{"compound": "Ba7HgAl16O32", "space_group": "P1", "method": "r2SCAN0", "ρ_calc [g/cm3]": 4.29, "decomposition energy (negative if stable) [meV per atom]": 21}
{"compound": "Bi2GeTe4", "space_group": "R-3m", "method": "r2SCAN+rVV10", "calculated smallest direct gap [eV]": 0.87, "calculated electronic band gap E_g with SOC included [eV]": 0.00, "measured": "band gap 0.18 eV, band gap 0.2 eV (0 K)"}
{"compound": "As4Te4", "space_group": "P2_1/c", "system": "(011) surface", "method": "r2SCAN+rVV10", "surface energy per unit area [J m⁻²]": 0.2}
{"compound": "SrGeO3", "space_group": "P-1", "method": "r²SCAN", "ρ_calc [g/cm3]": 4.57, "decomposition energy (negative if stable) [meV per atom]": -36, "atomisation energy per atom [eV/atom]": 5.36, "measured": "SrGeO3 (triclinic, P-1): density 4.47 g/cm³ (direct density measurement)"}
{"compound": "Y3GaO6", "space_group": "Cmc2_1", "method": "HSE06", "calculated smallest direct gap [eV]": 5.54, "measured": "band gap 5.49 eV (powder, UV-visible absorption)"}
{"compound": "Sc4O5", "space_group": "I4/m", "system": "(100) surface", "method": "r²SCAN", "work function φ [eV]": 2.8}
{"compound": "L12 TiRh3", "method": "r²SCAN", "incompressibility [GPa]": 253}
{"compound": "MgCd3Te4", "space_group": "P-43m", "system": "substitutional As on the Te site", "method": "the study of a defect (r2SCAN+rVV10, against HSE06's band edges, with one trapped carrier's self-interaction removed)", "mid-gap defect formation energy in the most favourable chemical-potential limit [eV]": 0.48}